Computed values

DFT (PBEsol) predicts that B4AsP3 in Cm, No. 8 has a static dielectric constant of 9.5.
HSE12 predicts that Ge7C in Amm2, No. 38 has a density of states within about 0.2 eV of the Fermi level of 0.038 states/eV per atom.
DFT (PBEsol) gives CoPt4 in I4/mmm, No. 139 a density of states within about 0.4 eV of the Fermi level of 1.294 states/eV per atom, a spin polarisation near the Fermi level of -13.95 % and a largest spin moment on one atom of 1.965 μB.
MACE-MPA-0 (machine-learned potential) gives Pt4Ni6LiAu in I4/mmm a volume of 13.4 Å³/atom.
HSE06 hybrid DFT predicts that Cu4Sn in I4/m, No. 87 (ε_biax = +1.6% in the (001) plane, all other strains zero) has a density of states within about 0.2 eV of the Fermi level of 0.186 states/eV per atom, an energy relative to the unstrained cell of 5.430 meV/atom and a mean in-plane stress, positive in tension of 3.603 GPa.
DFT (PBEsol) predicts that PbMg4Te2Se3 in Cm, No. 8 has a static dielectric constant of 9.4.
MACE-MPA-0 (machine-learned potential) predicts that CrIrAu2 in P4/mmm has a volume of 16.1 Å³/atom.
r2SCAN meta-GGA predicts that CsCdBi in P4/nmm, No. 129 (+5.4% [100]/[001] shear strain) has a lowest optical phonon at the zone centre (negative if imaginary) of 16.58 cm⁻¹.
DFT (PBEsol) predicts that Ag2CuAsTe4 in I-4, No. 82 (ε_biax = +2% in the (110) plane, all other strains zero) has a density of states within about 0.2 eV of the Fermi level of 0.398 states/eV per atom, an energy relative to the unstrained cell of 8.019 meV/atom and a mean in-plane stress, positive in tension of 2.105 GPa.
r2SCAN meta-GGA predicts that Cs2TlGaCl6 in Fm-3m, No. 225 has a volume of 31.5 Å³/atom.
r2SCAN meta-GGA gives Na2MgHgF6 in R3, No. 146 (uniaxial [1-100] strain of -0.5%) a static dielectric constant of 6.3.
As measured, BiTeCl (P63mc) has a = 4.245, c = 12.399 Å (hexagonal layered low-pressure phase, single crystal, single-crystal XRD). rev-vdW-DF2 gives bismuth tellurochloride in P63mc, No. 186 a lattice constant a of 4.266 Å, a lattice constant c of 12.56 Å, a density of 6.239 g/cm³ and a mean distance to the nearest neighbour of 3.004 Å.